Computed values

MgSn3Zn2O6 (P3m1)
functional: PBE
remark: without LO-TO splitting
highest-frequency Γ mode without LO–TO splitting: 574 cm⁻¹

CrF2 (P21/c)
functional: PBE+D3(BJ)
remark: without LO-TO splitting
highest-frequency Γ mode without LO–TO splitting: 484 cm⁻¹

MnGeO4 (Cmmm)
functional: MACE-MPA-0 (machine-learned potential)
remark: not the ground state; without LO-TO splitting
highest-frequency Γ mode without LO–TO splitting: 727 cm⁻¹

K2HgTiTe4 (I-42m), under biaxial strain of -3% in the (001) plane
functional: MACE-MPA-0+D3(BJ) (machine-learned potential)
remark: without LO-TO splitting
highest-frequency Γ mode without LO–TO splitting: 254 cm⁻¹

SbTaO4 (Cmmm)
functional: PBEsol
remark: without LO-TO splitting
highest-frequency Γ mode without LO–TO splitting: 718 cm⁻¹

ordered Hf0.5Zr0.5I4 (P2)
functional: PET-MAD-S 1.6+D3(BJ) (machine-learned potential)
remark: without LO-TO splitting
highest-frequency Γ mode without LO–TO splitting: 221 cm⁻¹

ordered Si0.5Ge0.5 (Pmma), under biaxial strain of +0.5% in the (001) plane
functional: GFN1-xTB (tight binding)
remark: without LO-TO splitting
highest-frequency Γ mode without LO–TO splitting: 429 cm⁻¹
experiment: Si0.5Ge0.5 (diamond-type random alloy, Fd-3m): highest zone-centre phonon = 490 cm⁻¹ (film, 300 K, Raman scattering)

Pb2NbTiO6 (P4/mmm)
functional: PBE
remark: without LO-TO splitting
highest-frequency Γ mode without LO–TO splitting: 588 cm⁻¹

Cu3Au-type PdAu3, uniaxial [001] strain of -1.5%
functional: EAM (force field)
remark: without LO-TO splitting
highest-frequency Γ mode without LO–TO splitting: 148 cm⁻¹

PbVGe2 (P4/mmm)
functional: PET-OMat-S (machine-learned potential)
remark: without LO-TO splitting
highest-frequency Γ mode without LO–TO splitting: 322 cm⁻¹

Rb2Te (P63/mmc), at 1.5 GPa
functional: PET-MAD-S 1.6 (machine-learned potential)
remark: without LO-TO splitting
highest-frequency Γ mode without LO–TO splitting: 121 cm⁻¹

WMoSe4 (P-6m2), +1.5% biaxial strain in the (0001) plane, other dimensions held
functional: GFN1-xTB (tight binding)
remark: without LO-TO splitting
highest-frequency Γ mode without LO–TO splitting: 298 cm⁻¹

Si8CGe7 (C2)
functional: PET-MAD-S 1.6 (machine-learned potential)
remark: without LO-TO splitting
highest-frequency Γ mode without LO–TO splitting: 629 cm⁻¹

MgCl2 (P-4m2)
functional: PBE+D3(BJ)
remark: without LO-TO splitting
highest-frequency Γ mode without LO–TO splitting: 365 cm⁻¹

HfV2Nb2N5 (R3m)
functional: PET-MAD-S 1.6 (machine-learned potential)
remark: without LO-TO splitting
highest-frequency Γ mode without LO–TO splitting: 612 cm⁻¹

Ir2NiCuAl4 (Cmmm)
functional: LDA
remark: without LO-TO splitting
highest-frequency Γ mode without LO–TO splitting: 436 cm⁻¹

SrTiO3 (P4mm)
functional: RPBE+U
remark: without LO-TO splitting
highest-frequency Γ mode without LO–TO splitting: 495 cm⁻¹
experiment: SrTiO3 (cubic perovskite, Pm-3m): highest zone-centre phonon = 544 cm⁻¹ (single crystal, 300 K, infrared ellipsometry)

B6P (R-3m), under biaxial strain of -2% in the (10-10) plane
functional: PBEsol
remark: without LO-TO splitting
highest-frequency Γ mode without LO–TO splitting: 1109 cm⁻¹

BaAuInAs2 (P3m1), uniaxial [0001] strain of +3%
functional: MACE-MPA-0 (machine-learned potential)
remark: without LO-TO splitting
highest-frequency Γ mode without LO–TO splitting: 152 cm⁻¹

CoPdNi6 (P4/mmm)
functional: EAM (force field)
remark: without LO-TO splitting
highest-frequency Γ mode without LO–TO splitting: 302 cm⁻¹

InGa2As3 (P3m1), under biaxial strain of -0.8% in the (10-10) plane
functional: PET-MAD-S 1.6+D3(BJ) (machine-learned potential)
remark: without LO-TO splitting
highest-frequency Γ mode without LO–TO splitting: 262 cm⁻¹

cubic LaH3
functional: MACE-MPA-0 (machine-learned potential)
remark: without LO-TO splitting
highest-frequency Γ mode without LO–TO splitting: 955 cm⁻¹

rock-salt HfN (Fm-3m), at 8 GPa
functional: PBEsol
remark: without LO-TO splitting
highest-frequency Γ mode without LO–TO splitting: 536 cm⁻¹

Be2LuN2Cl (P-6m2)
functional: PET-OMAD-S+D3(BJ) (machine-learned potential)
remark: without LO-TO splitting
highest-frequency Γ mode without LO–TO splitting: 768 cm⁻¹

Tl2AgInCl6 (P-3m1)
functional: MACE-MPA-0 (machine-learned potential)
remark: without LO-TO splitting
highest-frequency Γ mode without LO–TO splitting: 253 cm⁻¹

ordered NaAgSe0.5Te0.5 (P4mm)
functional: r²SCAN+D3(BJ)
remark: without LO-TO splitting
highest-frequency Γ mode without LO–TO splitting: 178 cm⁻¹

Al6P2As3Sb (Cm), uniaxial [001] strain of -0.8%
functional: GFN1-xTB (tight binding)
remark: without LO-TO splitting
highest-frequency Γ mode without LO–TO splitting: 411 cm⁻¹

Ba3ZrSn2O9 (P4/mmm)
functional: rigid-ion Morse (force field)
remark: without LO-TO splitting
highest-frequency Γ mode without LO–TO splitting: 863 cm⁻¹

AgCu2In (F-43m)
functional: PET-OMat-S (machine-learned potential)
remark: without LO-TO splitting
highest-frequency Γ mode without LO–TO splitting: 164 cm⁻¹

HfSi5C6 (P3m1)
functional: PBE
remark: without LO-TO splitting
highest-frequency Γ mode without LO–TO splitting: 885 cm⁻¹

ordered In0.5Al0.5P0.5Sb0.5 (R3m), under biaxial strain of -1% in the (0001) plane
functional: PBEsol
remark: without LO-TO splitting
highest-frequency Γ mode without LO–TO splitting: 413 cm⁻¹

PbO, sheet
functional: r2SCAN
remark: without LO-TO splitting
highest-frequency Γ mode without LO–TO splitting: 518 cm⁻¹